First-principles data

## PdMn (Pm-3m), on the lattice of NiMn
DFT (PBEsol) results
theoretical electronic band gap: 0.0 eV
observed: unstrained PdMn (P4/mmm): band gap = 0 eV (metallic, no gap)

## Mg3ZnO4 (Pmmm), +2.25% shear strain between [001] and [100]
PBE+D3(BJ) results
theoretical electronic band gap: 2.7 eV

## HfZrN2O (Cm, no. 8), +4.5% equibiaxial strain in (010)
HSE06@PBE results
theoretical electronic band gap: 3.0 eV

## AlTaO4 (Pnc2)
hybrid DFT (HSE06) results
theoretical electronic band gap: 5.2 eV

## ZrTiO4 (I-4m2)
hybrid DFT (HSE06) results
theoretical electronic band gap: 3.8 eV
observed: ZrTiO4 (alloy, Pbcn): band gap = 3.65 eV (diffuse reflectance at room temperature)

## HfTi3O8 (P2/m), -1% biaxial strain in the (001) plane
DFT (PBEsol) results
theoretical electronic band gap: 2.0 eV

## Ti2Ga2SnGe (P4mm), -2.4% biaxial strain in the (001) plane
DFT (PBE) results
theoretical electronic band gap: 0.0 eV

## 4H-cadmium telluride
revPBE results
theoretical electronic band gap: 0.9 eV
observed: CdTe (phase not stated): band gap = 1.5 eV (bulk crystal)

## silicon clathrate VIII, uniaxial strain ∥ [001]: +3.6%
HSE06@PBE results
theoretical electronic band gap: 1.6 eV
observed: unstrained Si (diamond, Fd-3m): band gap = 1.11 eV (298 K)

## ordered WS0.75Se1.25 (Cm, no. 8), -0.75% equibiaxial strain in (100)
DFT (LDA) results
theoretical electronic band gap: 0.8 eV

## YBa2Cu3O7 (Pmmm), -0.5% biaxial strain in the (001) plane
DFT (PBEsol) results
theoretical electronic band gap: 0.0 eV

## InGaO3 (Cm, no. 8)
rSCAN results
theoretical electronic band gap: 1.8 eV
observed: InGaO3 (β-Ga2O3 type, C2/m): band gap = 3.3 eV (approximate)